First-principles data

* InAlP2 in P3m1: r2SCAN meta-GGA theoretical widest gap near the Fermi level 1.756 eV, theoretical gap between filled and empty levels 1.756 eV; vs experiment: In0.5Al0.5P (zincblende random alloy, F-43m): smallest direct gap = 2.6 eV (film, low-temperature optical absorption)
* ScAl7N8 in Cm: PBE0 theoretical widest gap near the Fermi level 6.045 eV, theoretical gap between filled and empty levels 6.045 eV
* Cd2SSe in P3m1, neutral Cd vacancy (next to 3 S and 1 Se), 32-atom cell: r2SCAN meta-GGA theoretical widest gap near the Fermi level 1.415 eV, theoretical gap between filled and empty levels 0.000 eV
* In5AlP6 in Pm, S substituting for P (site 3 of 6), 1 in 12: DFT (PBE) lattice constant a 7.246 Å, lattice constant b 4.175 Å, lattice constant c 10.24 Å, mean distance from the doped site to its 4 nearest neighbours 2.660 Å, change in volume per atom 1.433 %
* GaAlNAs in Pmc21, substitutional oxygen impurity at the nitrogen site, 25% O: revTPSS density of states within about 0.4 eV of the Fermi level 0.133 states/eV per atom
* SnGe2SeTe2 in P3m1, (11-20) slab, 6.4 Å film: rSCAN (remark: doubtful: it includes the strain energy of another functional's geometry) surface energy 0.3 J/m2
* CrNbC2 in P-6m2, (11-20) slab, 8.7 Å film: r2SCAN meta-GGA (remark: doubtful) work function 3.8 eV
* AgCuSn in I4/mmm: DFT-LDA (remark: doubtful: it includes the strain energy of another functional's geometry) energy of formation 0.1 eV/atom
* WMoS4 in Pmma, sheet, 4 layers: PBE0@PBE theoretical smallest direct gap 2.753 eV; vs experiment: bulk WMoS4 (alloy, P63/mmc): smallest direct gap = 1.92 eV (80 K, reflectance)
* Al4PAs2Sb in P3m1, Ge substituting for P, 1 in 4: DFT (PBE) lattice constant a 4.083 Å, lattice constant c 13.61 Å, mean distance from the doped site to its 4 nearest neighbours 2.461 Å, change in volume per atom 0.709 %
* Bi5SbSe3Te3 in P3m1: TPSS (remark: doubtful: it includes the strain energy of another functional's geometry) energy of formation -0.3 eV/atom
* PtPdSe4 in P21/c, (010) slab, 11.8 Å film: DFT (PBEsol) electron affinity 4.5 eV
* ZrMoS4 in P-6m2, neutral zirconium-on-molybdenum antisite, 24-atom cell: GFN1-xTB (tight binding) (remark: doubtful: it relaxed to a cell whose proportions differ from the given one's by over 8%) density of states within about 0.4 eV of the Fermi level 0.405 states/eV per atom
* γ-cuprous iodide, (110) slab, 10.5 Å film: HSE03 theoretical band gap 2.7 eV; vs experiment: bulk CuI (F-43m): band gap = 2.95 eV (298 K)
* zinc-blende GaP in F-43m, (110) surface, 3.8 Å film: RPBE (remark: doubtful: it includes the strain energy of another functional's geometry) surface energy 0.5 J/m2; vs experiment: surface energy = 1.9 J/m² (zinc-blende, (110) face)
* Ge2CO2 in I-4m2: PBE+D3(BJ) lattice constant a 3.131 Å, lattice constant c 12.41 Å, density 5.168 g/cm³, mean distance to the nearest neighbour 1.846 Å, mean distance from Ge to its 4 nearest neighbours 1.882 Å